How well do first-principles methods describe tetragonal YOCl?

Formation energy
- calculated, GGA-PBEsol: -3.209 eV/atom
- calculated, optB86b-vdW: -3.35 eV/atom
- calculated, vdW-DF3-opt2: -3.36 eV/atom
- calculated, SevenNet-0 (machine-learned potential): -3.114 eV/atom
- calculated, MACE-MPA-0 (machine-learned potential): -3.204 eV/atom
- calculated, GAM: -2.761 eV/atom
- calculated, rev-vdW-DF2: -3.322 eV/atom
- calculated, GGA-PBE: -3.096 eV/atom
- calculated, SevenNet-l3i5 (machine-learned potential): -3.058 eV/atom
- calculated, r2SCAN+D4: -3.49 eV/atom
- calculated, HSE: -3.249 eV/atom
- calculated, SevenNet-l3i5+D3(BJ) (machine-learned potential): -3.197 eV/atom
- calculated, r2SCAN+rVV10: -3.51 eV/atom
- calculated, r²SCAN: -3.425 eV/atom
- experiment: -1005 kJ/mol, or -3.472 eV/atom (formation enthalpy, powder, 298 K, solution calorimetry in 4 N HCl)
- experiment: -1020 kJ/mol, or -3.53 eV/atom (formation enthalpy, powder, 298 K, oxide melt drop solution calorimetry)

Lattice constant c
- calculated, GGA-PBE: 6.757 Å
- calculated, GGA-PBEsol: 6.574 Å
- calculated, r²SCAN: 6.693 Å
- experiment: 6.584 Å (powder X-ray diffraction)
- experiment: 6.597 Å (PbFCl type)
- experiment: 6.605 Å
- experiment: 6.59 Å (PbFCl type)

Lattice constant a
- calculated, r²SCAN: 3.892 Å
- calculated, GGA-PBE: 3.909 Å
- calculated, GGA-PBEsol: 3.864 Å
- experiment: 3.89 Å (PbFCl type)
- experiment: 3.895 Å (powder X-ray diffraction)
- experiment: 3.908 Å (tetragonal, PbFCl type, single crystal)
- experiment: 3.903 Å (PbFCl type)

Volume
- calculated, r²SCAN: 16.92 Å³/atom
- calculated, GAM: 17.7 Å³/atom
- calculated, GGA-PBEsol: 16.35 Å³/atom
- calculated, LDA: 15.81 Å³/atom
- calculated, GGA-PBE: 17.21 Å³/atom
- calculated, PET-MAD-S 1.6 (machine-learned potential): 17.05 Å³/atom
- calculated, PET-OMat-S+D3(BJ) (machine-learned potential): 16.57 Å³/atom
- calculated, SevenNet-0 (machine-learned potential): 17.37 Å³/atom
- calculated, r2SCAN+rVV10: 16.66 Å³/atom
- calculated, r2SCAN+D4: 16.74 Å³/atom
- calculated, the RPA on the volume (on PBE's orbitals): 16.54 Å³/atom
- calculated, vdW-DF3-opt2: 16.67 Å³/atom
- calculated, MACE-MPA-0 (machine-learned potential): 16.88 Å³/atom
- calculated, HSE: 16.9 Å³/atom
- experiment: 16.75 Å³/atom (diffraction)